| crystal | symmetry | system | theory | remark | result | measured |
|---|---|---|---|---|---|---|
| NaFeP | P4/nmm | at 4.5 GPa | r2SCAN | - | lattice parameter a 3.727 Å; lattice constant c 6.373 Å; D_calc 4.119 g/cm3; average nearest-neighbor distance 2.414 Å; minimum first-shell coordination distance d_min of Na 2.870 Å; maximum distance from Na to its first-shell neighbors 3.727 Å | - |
| trigonal La2S2Te | P-3m1, #164 | - | PBEsol | - | D_calc 5.356 g/cm3; average nearest-neighbor distance 2.919 Å; lattice parameter a 4.680 Å; lattice constant c 7.675 Å; mean distance d_avg of the 4 nearest atoms from the La site 2.815 Å | - |
| triclinic AlSeF | P-1, #2 | - | rev-vdW-DF2 | - | volume per atom 19 Å^3/atom | - |
| trigonal TiMnTe4 | P-3m1, #164 | - | HSE12s | - | theoretical E_g 0.0 eV | - |
| rhombohedral Y3ScO6 | R-3, #148 | at a pressure of 16 GPa | LDA | - | theoretical direct band gap 4.891 eV | - |
| orthorhombic NaEuAg2Cu2Ge4 | C222, #21 | - | SevenNet-0 (machine-learned potential) | - | B_0 65 GPa | - |
| Nb3CrAl2C2 | P3m1 | - | HSE06 | - | volume per atom 13 Å^3/atom | - |
| tetragonal MnNi5Fe2 | I4/mmm, #139 | - | TM | - | net magnetic moment μ 1.5 Bohr magnetons per atom | - |
| cubic Mn2GaS4 | Fd-3m, #227 | - | MACE-MPA-0 (machine-learned potential) | not the ground state | B_0 64 GPa | - |
| SrGa2 | P6/mmm | +4.5% uniaxial strain along [1-100] | MACE-MPA-0 (machine-learned potential) | - | volume per atom 27 Å^3/atom | - |
| HfTa5Si4 | P4/m | - | PET-OMat-S (machine-learned potential) | - | ΔE_f -0.6 eV/atom | - |
| HfAl3C3Si | R3m | - | MACE-MPA-0 (machine-learned potential) | - | lowest q = 0 optical phonon frequency ν_opt (minus sign if imaginary) -72.68 cm-1 | - |
| LaGaOSe2 | P4/nmm | - | PBEsol | - | electron effective mass m* 1.09 m0 | - |
| rhombohedral CdGa2AsPO7 | R3, #146 | - | HSE06 | - | theoretical E_g 3.8 eV | - |
| rhombohedral Ca2Ni6GaC | R-3m, #166 | - | MACE-MPA-0 (machine-learned potential) | - | ΔE_f -0.2 eV/atom | - |
| CdSnAs2 | Ama2 | - | SevenNet-l3i5 (machine-learned potential) | - | ΔE_f -0.1 eV/atom | CdSnAs2 (I-42d): formation enthalpy = -60.7 kJ/mol |
| KTaO3 | Pm-3m | started as Pm-3m | PBEsol | - | volume per atom 13 Å^3/atom | volume = 12.69 Å³/atom (298 K, diffraction) |
| monoclinic Ag2Te2S | C2/m, #12 | - | PBEsol | - | volume per atom 26 Å^3/atom | - |
| tetragonal MnFeNi4Ga2 | P4/mmm, #123 | - | HSE06 | doubtful: it relaxed to a cell whose proportions differ from the given one's by over 8% | N(E) within ~0.2 eV of E_F 0.209 states/eV per atom; spin polarization near E_F 18.31 %; largest local spin magnetic moment μ_spin 4.098 μB | - |
| orthorhombic BaCu3O4 | Cmmm, #65 | -2.25% uniaxial deformation along [100] | PBEsol | doubtful | net magnetic moment μ 0.1 Bohr magnetons per atom | - |
| monoclinic PbZn4S2Te3 | Cm, #8 | - | HSE06 | - | ΔE_f -0.6 eV/atom | - |
| rhombohedral KYIn2Cl6 | R3, #146 | - | MACE-MPA-0 (machine-learned potential) | - | lowest q = 0 optical phonon frequency ν_opt (minus sign if imaginary) 32.72 cm-1 | - |
| UPSe | P4/nmm | +1.6% uniaxial strain along [001] | r2SCAN | - | net magnetic moment μ 0.8 Bohr magnetons per atom | unstrained UPSe (I4/mmm): saturation moment per atom = 0.3433 μB (5 K, spontaneous moment from easy-axis magnetisation) |
| tetragonal Ta2O5 | I4/mmm, #139 | - | PBEsol | - | ΔE_f -2.8 eV/atom | Ta2O5 (phase not stated): formation enthalpy = -2100 kJ/mol (298 K) |
| trigonal Pb2I3Br | P-3m1, #164 | constrained to the Ba2I3Br lattice | MN12-SX | - | theoretical direct band gap 2.292 eV | - |
| rhombohedral RuAl2Mo2C5 | R3m, #160 | - | r2SCAN | - | volume per atom 10 Å^3/atom | - |
| orthorhombic TiOCl | Pmmn, #59 | -0.75% uniaxial deformation along [010] | r2SCAN+D3(BJ) | - | volume per atom 16 Å^3/atom | unstrained TiOCl (Pmmn): volume = 17.14 Å³/atom (diffraction) |
| tetragonal CdHg2ZnTe4 | I-4, #82 | +1.6% (001) biaxial strain | SOGGA | - | ΔE vs. the undeformed cell 2.146 meV atom⁻¹; mean in-plane stress σ_∥ (positive = tensile) 0.678 GPa | - |
| trigonal AlGa2N2P | P3m1, #156 | - | M06-SX | - | theoretical E_g 0.0 eV | - |
| triclinic C18H4F4N4Se4 | P-1, #2 | constrained to the C18H4F4N4S4 lattice | HSE06+D3 | doubtful | electron effective mass m* 1.94 m0 | - |
| trigonal CaCd2P2 | P-3m1, #164 | -2% (0001) biaxial strain | LDA | - | volume per atom 20 Å^3/atom | unstrained CaCd2P2 (P-3m1): volume = 22.28 Å³/atom (diffraction) |
| CuAu-ordered CuInS2 | P-4m2 | -0.5% uniaxial strain along [110] | MS2 | - | volume per atom 21 Å^3/atom | unstrained CuInS2 (I-42d): volume = 21.20 Å³/atom (diffraction) |